First-principles data

Y3AlN4 (Pm) was studied in SevenNet-l3i5 (machine-learned potential), where its polycrystalline shear modulus in the Voigt-Reuss-Hill approximation equals 44.70 GPa, its modulus of elasticity (Hill average) equals 119.4 GPa, its VRH Poisson's ratio equals 0.336, its speed of sound (longitudinal, polycrystalline) equals 6.285 km/s, its isotropic aggregate VS equals 3.124 km/s and its θD from elastic constants equals 415.5 K.

Within DFT (LDA), Sn4S5Se3 (No. 8) (ordered Cm structure with 50% unlike-atom pairs) is found to have an E_f of -0.4 eV atom⁻¹.

Within DFT-PBE, HfSn3O8 (No. 115) is found to have a theoretical density of 7.768 g cm⁻³, an average nearest-neighbor distance of 2.048 Å, a cell length a of 3.597 Å, a lattice parameter c of 10.95 Å and a Sn-site bond length averaged over the 4 nearest neighbours of 2.052 Å.

Within PBEsol+D3(BJ), Ga2AlAs2Sb (I-4m2) (remark: without LO-TO splitting) is found to have a maximum zone-center phonon frequency (no LO-TO splitting) of 367 cm^-1.

TiSiO4 (titanium orthosilicate) (No. 216) was studied in MACE-MPA-0+D3(BJ) (machine-learned potential), where its lowest q = 0 optical phonon frequency ν_opt (minus sign if imaginary) equals -76.35 cm^-1.

Within DFT-PBE, Hf2Zr3S10 (R-3m) is found to have an average volume per atom of 20 Å^3/atom.

Ba2CrVO6 (No. 225) was studied in PBE+U, where its cell length a equals 7.978 Å.

BaTiSi3O9 (No. 188) was studied in MACE-MPA-0 (machine-learned potential), where its E_f equals -3.1 eV atom⁻¹.

Within PBE+D3(BJ), Mo3WS8 (Imm2) is found to have an average volume per atom of 17 Å^3/atom.

half-Heusler YNiSb was studied in DFT-PBE, where its average volume per atom equals 21 Å^3/atom. As measured, it has a volume of 20.96 Å³/atom (diffraction).

Within DFT-r2SCAN, GaSn2 (Fm-3m) is found to have an average volume per atom of 27 Å^3/atom.

perovskite potassium trifluorozincate (under uniaxial strain of +1% in the [001] direction) was studied in GW (G0W0@PBE), where its computed VBM–CBM gap equals 7.2 eV.

Sn3Si4C5Ge2 (No. 8) was studied in MACE-MPA-0 (machine-learned potential), where its average volume per atom equals 16 Å^3/atom.

Within DFT-PBEsol, LiGaS2 (lithium gallium sulfide) (No. 156) (remark: doubtful) is found to have a computed VBM–CBM gap of 0.7 eV. Experimentally, LiGaS2 (orthorhombic Pna21) has a band gap of 4.15 eV (single crystal, optical absorption).

NaCl-type cesium fluoride (4 GPa) was studied in DFT-PBEsol, where its average volume per atom equals 24 Å^3/atom. When CsF (Fm-3m) at ambient pressure is measured, the volume is 27.11 Å³/atom (diffraction).

Within DFT-PBE, VMn2Al (No. 131) (remark: doubtful) is found to have an E_f of -0.3 eV atom⁻¹.

Within DFT-PBE, SiGe (No. 156) (under uniaxial strain of +2% in the [0001] direction) is found to have a computed VBM–CBM gap of 0.4 eV. When Si0.5Ge0.5 (alloy, amorphous) is measured, the optical gap is 1.43 eV (film, hydrogenated a-Si,Ge:H, about 50 at.% Ge, magnetron sputtered, Tauc plot).

rock-salt SrO (Fm-3m) was studied in DFT-PBE, where its computed minimum vertical band gap equals 3.329 eV. Experiment gives it a smallest direct gap of 5.79 eV (NaCl type, single crystal, 2 K, direct gap at X point).

Li2TaNbO6 (No. 146) (under uniaxial strain of +3.6% in the [0001] direction) was studied in MACE-MPA-0 (machine-learned potential), where its average volume per atom equals 11 Å^3/atom.

Within PBE+D3(BJ), ScI3 (P-31m) is found to have a polycrystalline shear modulus in the Voigt-Reuss-Hill approximation of 9.04 GPa, a modulus of elasticity (Hill average) of 22.15 GPa, an elastic stiffness coefficient c11 of 36.12 GPa, an elastic stiffness coefficient c12 of 8.99 GPa and an elastic stiffness coefficient c13 of 3.47 GPa.

Ge2S3Se (No. 156) was studied in r2SCAN+D3(BJ) (remark: doubtful: the cell is unstable against strain in DFT), where its B0 equals 42 GPa.

Within DFT-PBEsol, TaV2WO8 (No. 35) (with the lattice vectors of TaNb2WO8) (remark: doubtful) is found to have a highest spin magnetic moment among all atomic sites of 1.319 μB.

Within DFT-r2SCAN, LiAlTe2 (lithium aluminum telluride) (No. 160) is found to have a CBM effective mass of 0.17 m_0.

CuAu-type InGaP2 was studied in PBE+D3(BJ), where its average volume per atom equals 23 Å^3/atom.

A 2D sheet of TaVSe2S2 (with the lattice vectors of TaSnSe2S2) was studied in PW91, where its work function φ equals 5.3 eV.

Within DFT-PBEsol, cubic barium tin oxide (No. 221) (initial space group P4mm) is found to have an E_f of -2.3 eV atom⁻¹.

Within PBE+D3(BJ), MgCuO2 (No. 123) is found to have a D(E) averaged from about 0.2 eV below to about 0.2 eV above EF of 0.178 states/eV per atom and a Fermi-surface average of vF of 6.403 10⁵ m/s.

Within MACE-MPA-0+D3(BJ) (machine-learned potential), In3GaSe4 (No. 156) (under biaxial strain of -0.5% in the (11-20) plane) is found to have an average volume per atom of 29 Å^3/atom.

Within DFT-PBEsol, cubic CsPbBr3 (Pm-3m) (+5.4% shear strain between [001] and [110]) (remark: doubtful: a reported test of magnetic order or of stability may not show what is said of it) is found to have a lowest q = 0 optical phonon frequency ν_opt (minus sign if imaginary) of -25.06 cm^-1.

Within revPBE, a sheet of Ga2TeSe is found to have a lowest q = 0 optical phonon frequency ν_opt (minus sign if imaginary) of 43.97 cm^-1.

K2CdF2Cl2 (No. 123) was studied in r2SCAN+D3(BJ), where its cell length a equals 4.450 Å, its lattice parameter c equals 8.871 Å, its theoretical density equals 2.832 g cm⁻³ and its average nearest-neighbor distance equals 2.526 Å.

Within DFT-r2SCAN, NiPtAgAl (F-43m) is found to have an average volume per atom of 14 Å^3/atom.